Co$_{3}$Ta$_{2}$Si [P6$_{3}$/mmc] was studied in DFT (r2SCAN) (remark: the magnetic order is undecided), where its magnetic moment equals 0.07 μB/atom. Within r²SCAN+rVV10, carbon dioxide (CO$_{2}$) [P4$_{2}$/mnm] is found to have a bulk modulus of 11 GPa. When CO2 (Pa-3) is measured, the bulk modulus is 8 GPa (from measured speeds of sound). Within DFT (r2SCAN), AlMgCsF$_{6}$ [Imma] is found to have a formation energy of -3.76 eV/atom. Cu4SnTe4 [C2/m] was studied in r²SCAN+rVV10, where its volume equals 23.5 Å³/atom.